Simulation summary

Zr2MgIn (I4/mmm) was studied in r²SCAN+SOC, where its volume equals 21.8 Å³/atom.
Al3GaC2O2 (Fmm2) (+1.6% uniaxial strain along [010], other dimensions held) was studied in DFT (r2SCAN), where its mean nearest-neighbour (NN) spacing equals 1.917 Å, its smallest first-neighbour distance of gallium equals 1.907 Å and its distance from gallium to the furthest atom in its first coordination sphere equals 1.907 Å.
Within PBEsol+U, Mg5Y (P2/m) is found to have an electronic density of states near the Fermi level (within about 0.4 eV) of 0.621 states/eV per atom.
Na2LiAs9 (C2/m) was studied in DFT (PBEsol), where its density equals 4.760 g/cm³, its mean nearest-neighbour (NN) spacing equals 2.558 Å, its lattice constant a equals 5.950 Å, its cell parameter along the b axis equals 17.07 Å, its unit-cell parameter c equals 5.791 Å and its angle between the a and c axes of the conventional cell equals 120.4 degrees.
AgGa4AlTe8 (P-42m) was studied in hybrid DFT (HSE06), where its heat of formation equals -0.43 eV per atom.
NbAu2 (Immm) was studied in hybrid DFT (HSE06), where its volume equals 17.1 Å³/atom. In experiments on NbAu2 (P6/mmm), the volume is 16.89 Å³/atom (diffraction).
Within hybrid DFT (HSE06), BaMg2H6 (barium magnesium hydride) (P4/mmm, #123) is found to have a calculated direct band gap of 3.888 eV.
Within DFT (PBEsol), Ca2Au2PBi (P3m1) (at 4 GPa) (remark: without LO-TO splitting) is found to have a highest Γ-point phonon frequency of 237 cm⁻¹.
Pd3Ga (Pm-3m) was studied in mBEEF, where its calculated electronic band gap equals 0.00 eV.
Na2CdCl4 (sodium cadmium chloride) (Cmmm, #65) was studied in hybrid DFT (HSE06), where its calculated direct band gap equals 5.367 eV.
Within SevenNet-l3i5 (machine-learned potential), Mn2Co intermetallic (P-3m1, #164) (remark: doubtful) is found to have a G_Hill of 63.19 GPa, an E_Hill of 170.5 GPa, a C11 of 364.3 GPa, a C12 of 172.2 GPa, a C13 of 79.83 GPa and a C33 of 323.4 GPa.
Ag2NiO2 (silver nickel oxide) (R-3m, #166) was studied in HISS (remark: doubtful: it relaxed to a cell whose proportions differ from the given one's by over 8%), where its volume equals 11.9 Å³/atom. In experiments on it, the volume is 11.82 Å³/atom (diffraction).
Within DFT (PBEsol), Ba2CaAl intermetallic (P4mm, #99) is found to have a bulk modulus of 16 GPa.
Within MACE-MPA-0 (machine-learned potential), ScHfIrCu intermetallic (F-43m, #216) is found to have a G_Hill of 52.29 GPa, an E_Hill of 140.4 GPa, a C11 of 204.3 GPa, a C12 of 120.0 GPa, a C44 of 60.38 GPa and a polycrystalline Poisson's ratio ν (Hill average) of 0.342.
Within DFT (r2SCAN), Ag2In2Se3S (C2, #5) is found to have a density of 5.470 g/cm³, a mean nearest-neighbour (NN) spacing of 2.545 Å, a lattice constant a of 13.15 Å, a cell parameter along the b axis of 6.124 Å, a unit-cell parameter c of 6.043 Å and an angle between the a and c axes of the conventional cell of 117.0 degrees.
Within MACE-MPA-0 (machine-learned potential), Co2Ni2GeSi (P4mm, #99) (remark: without LO-TO splitting) is found to have a highest Γ-point phonon frequency of 387 cm⁻¹.
Within DFT (PBEsol), Na2Fe2OTe2 (I4/mmm, #139) is found to have a magnetization M of 1.11 μB per atom.
Within WC, GeSi4C (Cm, #8) is found to have an electronic density of states near the Fermi level (within about 0.4 eV) of 0.131 states/eV per atom.
V6Mo3MnCr2 (Cmmm) (+2.4% uniaxial strain along [010]) was studied in AM05, where its calculated electronic band gap equals 0.00 eV.
ScPd2Cu (I4/mmm) was studied in DFT (r2SCAN), where its phonon-limited basal-plane resistivity at room temperature equals 9.513 micro-ohm cm, its phonon-limited electrical resistivity ρ_c at room temperature equals 5.108 micro-ohm cm, its λ_e-ph equals 0.161 and its electron mean free path at room temperature equals 19.05 nm.
Sc3Zr2TiCo6 intermetallic (Cmmm, #65) ((001)-plane biaxial strain: +2.4%, cell clamped out of plane) was studied in DFT (r2SCAN) (remark: doubtful), where its electronic density of states near the Fermi level (within about 0.4 eV) equals 0.431 states/eV per atom, its degree of spin polarisation around E_F equals 44.81 %, its highest spin moment of any atom equals 1.359 Bohr magnetons, its ΔE vs. the undeformed cell equals 15.71 meV per atom and its mean in-plane stress σ_∥ (positive = tensile) equals 6.411 GPa.
Within PBEsol+DMFT, V4Mo2N3 (vanadium molybdenum nitride) (C2, #5) is found to have a largest lasting magnetic moment of any d shell in the paramagnetic regime of 0.220 Bohr magnetons, a maximum equal-time d-shell moment of 1.807 Bohr magnetons and a mass enhancement factor of 1.264.
CuAg3In2 intermetallic (P2/m, #10) was studied in SOGGA11, where its volume equals 19.3 Å³/atom.
PtPdSi4 (platinum palladium silicide) (P4/mmm, #123) (under 10 GPa pressure) was studied in OFR2, where its electronic density of states near the Fermi level (within about 0.2 eV) equals 0.217 states/eV per atom.
Ta2NbIr intermetallic (P4_2/mmc, #131) was studied in DFT (PBEsol) (remark: without LO-TO splitting), where its highest Γ-point phonon frequency equals 311 cm⁻¹.
LaScRh intermetallic (P4/nmm, #129) was studied in DFT (r2SCAN), where its ρλ along the c-axis equals 8.942 10⁻¹⁶ Ω m².
Pb2Se3 (lead selenide) (R-3m, #166) was studied in rVV10, where its electronic density of states near the Fermi level (within about 0.2 eV) equals 0.695 states/eV per atom.
Within GW (G0W0@PBEsol), BaMgTe2 (barium magnesium telluride) (Cmcm, #63) is found to have a calculated direct band gap of 2.652 eV.
Ca2MgTe3 (calcium magnesium telluride) (Cc, #9) was studied in DFT (PBEsol), where its lowest optical-branch frequency at the BZ center (negative for an imaginary mode) equals 22.76 cm⁻¹, its ε_∞ (isotropic average) equals 4.722 and its long-wavelength refractive index n_∞ averaged over polarisation directions equals 2.173.
Within HISS, Au2Al (Cmc21) is found to have a volume of 17.0 Å³/atom.
PbZn3Se2STe (Cm, #8) was studied in DFT (r2SCAN), where its electron effective mass equals 0.26 m₀.
Within rVV10, LiS8 (lithium sulfide) (C2/m, #12) is found to have a volume of 21.4 Å³/atom.